Q: What does PBEsol+SOC give for Mn2PbS6 (space group P-31m) (remark: not the ground state)?
A: The magnetic moment is 0.50 μ_B/atom.

Q: What does r2SCAN+D3(BJ) give for CuNi2S6 (space group C2/m)?
A: The volume per atom is 16.0 Å3/atom.

Task: estimate the r²SCAN result for PtAg3 (space group P63/mmc) (started as Cmcm).
Answer: volume per atom 18.3 Å3/atom

Task: estimate the GGA-PBEsol result for Au3Ni2Sr (space group P6/mmm).
Answer: N(E) within ~0.2 eV of EF 0.611 states/eV per atom, spin polarization near the Fermi level -15.00 %, GH 52.05 GPa, isotropic Young's modulus in the Voigt–Reuss–Hill (VRH) scheme 137.1 GPa, single-crystal elastic constant C11 177.5 GPa and single-crystal elastic constant C12 88.49 GPa

Task: estimate the GGA-PBEsol result for ordered Mg1.5Zn0.5PbS2Se (space group P1) ((001) plane strained biaxially by +1.5%).
Answer: hole eff. mass (directional harmonic avg.) 1.156 m_0, elastic strain energy 1.586 meV per atom and direction-averaged in-plane stress σip (positive for tension) 0.703 GPa

Q: What does r2SCAN+D3(BJ) give for MoS2Se2Ta (space group P-6m2) ((0001) plane strained biaxially by +1.6%)?
A: The volume per atom is 20.4 Å3/atom.

Task: estimate the r²SCAN result for Ti3Ag3Au (space group Amm2) (remark: doubtful: it includes the strain energy of another functional's geometry).
Answer: energy relative to the Cmcm ordering with 56% unlike pairs -0.241 meV per atom

Experimentally, unstrained C10H12N2O8S2 (P-1) has a volume of 10.53 Å³/atom (diffraction).
Task: estimate the PET-OMat-S+D3(BJ) (machine-learned potential) result for C10H12N2O8S2 (space group P-1) ((001) plane strained biaxially by +1%).
Answer: volume per atom 10.4 Å3/atom

Task: estimate the PET-OMAD-S (machine-learned potential) result for C2Nb3Sn2Ti (space group P3m1).
Answer: GH 77.91 GPa, isotropic Young's modulus in the Voigt–Reuss–Hill (VRH) scheme 199.1 GPa, single-crystal elastic constant C11 237.9 GPa, single-crystal elastic constant C12 91.80 GPa, single-crystal elastic constant C13 112.7 GPa and single-crystal elastic constant C33 236.2 GPa

Q: What does r²SCAN give for Co7Rh (space group P-6m2) ((11-20) plane strained biaxially by -1.2%)?
A: The unit-cell parameter a is 5.013 Å, the unit cell dimension c is 4.011 Å, the ρ is 9.684 g cm⁻³, the average nearest-neighbor distance ⟨dNN⟩ is 2.457 Å, the minimum first-shell coordination distance d_min of Rh is 2.499 Å and the largest Rh–ligand distance in the first coordination shell is 2.554 Å.

Task: estimate the HSE result for GeRh4TiZn2 (space group P4/mmm) (+2% equibiaxial strain in (001), other strain components zero).
Answer: calculated band gap 0.00 eV

Task: estimate the r²SCAN result for ordered In0.4Al0.6N (space group C2/m).
Answer: calculated band gap 2.67 eV

Task: estimate the DFT-LDA result for ordered W0.5Mo0.5S0.25Se1.75 (space group P3m1) (+1.5% equibiaxial strain in (0001), other strain components zero) (remark: doubtful: the gap is so narrow that the bands may be inverted).
Answer: electron effective mass 0.65 m_0

Task: estimate the GGA-PBEsol result for AsOSiV (space group Pmma).
Answer: ρ 5.254 g cm⁻³, average nearest-neighbor distance ⟨dNN⟩ 2.039 Å, unit-cell parameter a 5.515 Å, lattice parameter b 3.613 Å, unit cell dimension c 5.391 Å and average of the 2 shortest interatomic distances from the V site 2.068 Å

Task: estimate the rSCAN result for AlCaIrZr (space group F-43m).
Answer: volume per atom 18.1 Å3/atom

Q: What does r²SCAN give for Ba2O6TlV (space group R-3) (at the lattice parameters of Ba2TlNbO6)?
A: The bulk elastic modulus is 100 GPa.